Compound & Space group & Case & Theory & Remark & Result & experimental value \\
\hline
ZnSc$_2$O$_4$ spinel & - & - & DFT-PBEsol & - & C$_{44}$ 90.15 GPa; Poisson's ratio (Voigt–Reuss–Hill average) 0.297; isotropic aggregate V$_P$ 7.726 km s⁻¹; v$_t$ (polycrystal) 4.152 km s⁻¹; Debye temperature Θ$_D$ from the average sound velocity 606.2 K & - \\
KFeF3 & Pm-3m & - & PBEsol+U & not the ground state & total magnetic moment per atom 0.00 Bohr magnetons per atom & - \\
Ni$_2$GaAs & Pmc2$_1$, orthorhombic & - & DFT-PBEsol & - & a-axis lattice constant 3.520 Å; b-axis length 5.680 Å; c-axis lattice parameter 5.292 Å; density ρ 8.224 g/cc; avg. NN distance r$_{NN}$ 2.332 Å; shortest Ga nearest-neighbour distance 2.365 Å & - \\
NaMgBO3 & C2/c & +0.5% uniaxial strain along [100] & DFT-PBE & - & longest Mg–X distance (X = first-shell neighbor) 2.137 Å; average Poisson strain -0.071 % & - \\
magnesium zirconate & R3c, rhombohedral & - & DFT-r2SCAN & - & formation enthalpy -3.39 eV/atom & - \\
ZrSi$_5$N$_8$ & R$\bar{3}$m, rhombohedral & - & MACE-MPA-0 (machine-learned potential) & without LO-TO splitting & maximum zone-center phonon frequency (no LO-TO splitting) 913 cm-1 & - \\
barium disilicide & P6/mmm, hexagonal & - & PBE+D3 & - & DOS within ~0.2 eV of E$_F$ 0.591 states/eV per atom; average Fermi velocity 5.537 10⁵ m/s & - \\
AlBSb2 & - & sheet & revPBE+D3(BJ) & - & E$_{vac}$ − E$_{VBM}$ 4.59 eV & - \\
KSrCO$_3$F & P$\bar{6}$m2, hexagonal & ε_[0001] = +3%, uniaxial & PBE+D3(BJ)-ATM & - & computed band-gap energy 4.08 eV & unstrained KSrCO3F (P-6m2): optical gap 6.36 eV (single crystal, UV transmission cut-off wavelength) \\
BaSrFeBiO$_6$ & F$\bar{4}$3m, cubic & under an applied pressure of 6 GPa & DFT-PBEsol & not the ground state & total magnetic moment per atom 0.29 Bohr magnetons per atom & - \\
zirconium germanate & I$\bar{4}$m2, tetragonal & - & DFT-PBE & - & K$_0$ 166 GPa & ZrGeO4 (I41/a): bulk modulus 238 GPa \\
AlB2-type titanium diboride & P6/mmm, hexagonal & - & DFT-r2SCAN & - & density ρ 4.504 g/cc; avg. NN distance r$_{NN}$ 1.958 Å; a-axis lattice constant 3.027 Å; c-axis lattice parameter 3.229 Å; Ti-site bond length averaged over the 12 nearest neighbours 2.379 Å & density 4.5 g/cm³ (whisker), a = 3.029, c = 3.229 Å (powder, 300 K, X-ray diffraction) \\
Y3Sc4GaN8 & Pmmm & - & PET-OMat-S (machine-learned potential) & without LO-TO splitting & maximum zone-center phonon frequency (no LO-TO splitting) 655 cm-1 & - \\
Hf3Ti5Si8 & Pmm2 & at 5 GPa & DFT-r2SCAN & - & average volume per atom 15.3 Å^3/atom & - \\
CdZnSn$_2$O$_6$ & R3, rhombohedral & - & vdW-DF-cx & - & hole eff. mass (directional harmonic avg.) 2.597 m_e & - \\
Ga$_4$SbP$_3$As$_2$ & Cm, monoclinic & - & DFT-PBEsol & - & computed lowest direct bandgap 0.539 eV & - \\
InAlO$_3$ & Pm$\bar{3}$m, cubic & under an applied pressure of 2 GPa & DFT-PBEsol & - & a-axis lattice constant 3.665 Å; density ρ 6.400 g/cc; avg. NN distance r$_{NN}$ 1.984 Å; shortest O nearest-neighbour distance 1.833 Å; longest O–X distance (X = first-shell neighbor) 1.833 Å; volumetric strain -0.978 % & - \\
BeCd$_2$PbSe$_4$ & Pmm2, orthorhombic & fixed BeCd$_2$HgSe$_4$ cell & HSE06@PBE & - & computed lowest direct bandgap 1.970 eV & - \\
WMo3S3Te5 & Cm & - & HSEsol & - & computed lowest direct bandgap 1.158 eV & - \\
SnGeO$_4$ & Cmmm, orthorhombic & - & DFT-PBE & - & lowest optical phonon frequency at Γ (imaginary shown as negative) 120.7 cm-1 & - \\
rhombohedral ordered In0.5Ga0.5AlO3 & R3 & +2.4% biaxial strain in the (0001) plane & WC & - & electron effective mass m* 0.26 m_e & - \\
Hf$_3$MoN$_4$ & Cmmm, orthorhombic & - & DFT-PBE & - & DOS within ~0.2 eV of E$_F$ 0.257 states/eV per atom & - \\
HfTa$_3$Cr$_2$C$_6$ & C2, monoclinic & FM spin arrangement & DFT-PBE & - & computed band-gap energy 0.00 eV & - \\
ZrWMo$_2$N$_4$ & P2/m, monoclinic & ε_[010] = +3%, uniaxial & DFT-PBEsol & - & DOS within ~0.2 eV of E$_F$ 0.448 states/eV per atom; E$_{strained}$ − E$_{unstrained}$ 11.28 meV atom⁻¹; uniaxial stress (tension positive) 11.44 GPa & - \\